DFT-PBE gives the (010) facet of Si$_2$GeN$_4$ in P2$_1$/m (film 5.9 angstroms in thickness) an IP of 6.17 eV.

DFT-r2SCAN gives a neutral Zn interstitial in Zn3S2Se in P3m1 (36-atom cell, from the pure elements) an energy of formation of 3.31 eV.

HSE06@PBE predicts that a sheet of Janus SnSSe in P3m1 (3 layers) has a calculated E$_g$ of 1.25 eV. When SnSSe (alloy, P-3m1) is measured, the band gap is 1.59 eV (nanostructure, diffuse reflectance).

DFT-PBEsol predicts that the (010) facet of FeMo in Cmme (film 6.3 angstroms in thickness) has an avg. NN distance r$_{NN}$ of 2.524 Å, a slab thickness d between the centres of the outermost atoms of 4.231 Å and a shortest interatomic distance of 2.447 Å.